We ran r²SCAN+rVV10 on NaCdSb [#216] and found that its bulk modulus is 41 GPa. When Lu₃AlO₆ [#146] is calculated with HSE, the computed VBM–CBM gap is 6.13 eV. When LaRh₃Ga₂ [#191] is calculated with r²SCAN, the calculated density is 9.29 g/cm³, the energy of cohesion is 5.19 eV/atom and the DOS(E_F) is 0.53 per eV per atom. We ran GGA-PBE on La₃MnI₃ [#11] and found that its magnetic moment is 0.28 Bohr magnetons per atom. When CdCr₂O₅ [#2] is calculated with GGA-PBE, the heat of formation is -1.66 eV/atom. When CsTaS₅ [#4] is calculated with r²SCAN+rVV10, the computed smallest direct gap is 1.41 eV. We ran r²SCAN+U on Y2MnCrO6 [P21/c] and found that its computed VBM–CBM gap is 1.33 eV. When (POBr3)2(Br2) [P-1] is calculated with r²SCAN+D4, the signed distance to the hull of all other phases (positive above) is 29 meV atom⁻¹. When Fe₃Ir [#221] is calculated with r²SCAN, the calculated density is 11.42 g/cm³, the signed distance to the hull of all other phases (positive above) is 150 meV atom⁻¹, the energy of cohesion is 5.29 eV/atom and the DOS(E_F) is 0.97 per eV per atom. We ran r²SCAN on Co₂Ni₂P [#129] (remark: the magnetic order is undecided) and found that its max. atomic moment is 1.34 Bohr magnetons, its magnetisation μ_0M is 0.63 T, its Fermi-level spin polarization magnitude is 55 % and its energy of the lowest non-ferromagnetic order relative to the ferromagnetic state is 1 meV per magnetic atom. We ran r²SCAN+rVV10 on KCu₃Cl₄ [#121] and found that its magnetic moment is 0.00 Bohr magnetons per atom. When Rb₂PdC₂ [#164] is calculated with r²SCAN, the magnetic moment is 0.00 Bohr magnetons per atom. When PbHfO₄ [#88] is calculated with an optimally tuned hybrid (PBE-based, with a spin-orbit correction), the computed direct–fundamental bandgap difference (optimally tuned hybrid functional) is 0.00 eV. When BiTeI [P3m1] is calculated with r²SCAN+D4, the calculated density is 6.57 g/cm³ and the signed distance to the hull of all other phases (positive above) is -31 meV atom⁻¹. Experiment gives BiTeI (P3m1) a density of 6.91 g/cm³ (experimental density). When LiBiCl₄ [#88] is calculated with r²SCAN, the G-modulus is 10 GPa and the Young modulus is 28 GPa. We ran HSE on Cs2RbBe2TaO6 [P-3m1] and found that its computed VBM–CBM gap is 4.65 eV. When Ti₂AgAl [#139] is calculated with anisotropic Eliashberg theory in PBEsol, the anisotropic Eliashberg T_c is 2.9 K. We ran r²SCAN+rVV10 on ZrTaSe₄ [#10] and found that its cell volume per atom is 23.6 Å^3/atom. We ran r²SCAN on Ta₂NiB₆ [#183] and found that its cell volume per atom is 8.9 Å^3/atom. When GaThI [#164] is calculated with r²SCAN+rVV10, the calculated density is 7.88 g/cm³, the signed distance to the hull of all other phases (positive above) is -44 meV atom⁻¹, the energy of cohesion is 4.65 eV/atom and the DOS(E_F) is 0.35 per eV per atom. We ran r²SCANh on Ca₂TiSnO₆ [#146] and found that its cell volume per atom is 12.7 Å^3/atom. When LaMnBiO [#129] is calculated with r²SCAN+rVV10, the max. atomic moment is 4.15 Bohr magnetons, the magnetisation μ_0M is 0.00 T and the energy of the lowest non-ferromagnetic order relative to the ferromagnetic state is -321 meV per magnetic atom. We ran GGA-PBE on YMnSi [P4/nmm] and found that its cell volume per atom is 18.4 Å^3/atom. When ZrWO₅ [#63] is calculated with GGA-PBE, the cell volume per atom is 20.1 Å^3/atom. When NaBeWN₃ [#63] is calculated with GGA-PBE, the heat of formation is -0.43 eV/atom. When Na5NpO6 [C2/m] is calculated with r²SCAN, the cell volume per atom is 12.8 Å^3/atom. As measured, it has a volume of 13.07 Å³/atom (298 K, diffraction). We ran r²SCAN on U₂Si [#12] (non-spin-polarized) and found that its heat of formation is -0.26 eV/atom. When K4V5O14 [C2] is calculated with r²SCAN+rVV10, the calculated density is 2.93 g/cm³, the signed distance to the hull of all other phases (positive above) is 32 meV atom⁻¹ and the energy of cohesion is 5.53 eV/atom. We ran r²SCAN+rVV10 on Cs₄PtSn₄ [#86] and found that its heat of formation is -0.42 eV/atom. We ran r²SCAN on LaIrSi [#198] and found that its smallest principal value of the plasma frequency tensor is 2.52 eV, its largest principal value of the plasma frequency tensor is 2.52 eV, its rms group velocity of electrons at the Fermi energy is 4.23 10⁵ m/s, its electron mean free path–resistivity product λρ_0 is 33.8 10⁻¹⁶ Ω m², its ρλ figure of merit along the optimum axis is 33.8 10⁻¹⁶ Ω m² and its ρλ along the worst axis is 33.8 10⁻¹⁶ Ω m². We ran r²SCAN on LuSBr [#59] and found that its cell volume per atom is 29.3 Å^3/atom. We ran GGA-PBE on AgCu₃TiS₄ [#215] and found that its calculated density is 4.58 g/cm³, its signed distance to the hull of all other phases (positive above) is -22 meV atom⁻¹ and its energy of cohesion is 4.01 eV/atom.